DFT results

When an atomically thin sheet of trigonal iron gallium sulfide (Fe₂Ga₂S₅) in P3̄m1 (layer count 1) is calculated with v2-sregTM (remark: not the ground state), the magnetic moment per atom is 0.9 μB per atom. We ran GGA-PBEsol on a slab cut parallel to the (110) plane of Ir-Co-Cu-Al compound IrCoCuAl (~8 Å thick) and found that its magnetic moment per atom is 0.4 μB per atom. When the (001) face of tetragonal nickel bismuth oxide (NiBi₂O₆) in P4₂/mnm (19.5 Å thick film) is calculated with LDA, the magnetic moment per atom is 0.1 μB per atom. When the (112̄0) face of hexagonal cerium silver germanide (CeAgGe) in P6₃mc (9.0 Å thick film) is calculated with PBEsol+D3(BJ) (remark: doubtful), the magnetic moment per atom is 0.3 μB per atom. When the (101) face of tetragonal Mo-Fe compound MoFe₄ in I4/mmm (8.4 Å thick film) is calculated with WC, the magnetic moment per atom is 2.0 μB per atom. We ran LDA on hexagonal U-Pt compound UPt₃ in P6₃/mmc and found that its magnetic moment per atom is 0.3 μB per atom. When Ba2CoWO6 in Fm-3m is calculated with LDA, the magnetic moment per atom is 0.3 μB per atom. In the lab, it shows a saturation moment per atom of 0.21 μB (in a saturating field, 1.6 K, pulsed-field magnetization). We ran GGA-PBEsol on trigonal nickel hydride (Ni₂H) in P3̄m1 and found that its magnetic moment per atom is 0.1 μB per atom. When the (001) face of tetragonal Ir-Co compound IrCo in I4₁/amd (3.7 Å thick film) is calculated with HSE06 (remark: doubtful), the magnetic moment per atom is 1.8 μB per atom. When trigonal strontium nickel fluoride (SrNi₂F₆) in P3̄1m is calculated with r²SCAN, the magnetic moment per atom is 0.4 μB per atom. When the (100) face of tetragonal Ni-Au-Cu compound Ni₂AuCu in I4̄m2 (7.3 Å thick film) is calculated with LDA, the magnetic moment per atom is 0.2 μB per atom. We ran WC on tetrataenite (NiFe) and found that its magnetic moment per atom is 1.6 μB per atom. In the lab, Fe0.5Ni0.5 (alloy, Fm-3m) shows a saturation moment per atom of 1.56 μB (single crystal, 300 K, disordered, volume magnetization).